{"compound": "Mn5O8", "space_group": "C2/m", "system": "+1% biaxial strain in the (001) plane", "method": "DFT-PBEsol", "remark": "doubtful: this method may have relaxed the cell to another structure than the given one", "lattice parameter a [Å]": 9.661, "b [Å]": 5.715, "c-axis lattice parameter [Å]": 4.830, "mass per unit volume [g cm⁻³]": 5.091, "mean nearest-neighbour (NN) spacing [Å]": 1.888, "shortest bond length from Mn to its first coordination sphere [Å]": 1.866, "measured": "Mn5O8 (C2/m): a = 10.325 Å (9 K, neutron powder diffraction, on the paper's own axes); unstrained Mn5O8 (monoclinic, C2/m): density 4.85 g/cm³ (293 K)"}